Calculated properties

Compound, Symmetry, Functional, Volume per atom [Å3/atom], measured
layered hexagonal AlN, P63/mmc, DFT-LDA, 9.5, AlN (P63mc): volume = 10.43 Å³/atom (diffraction)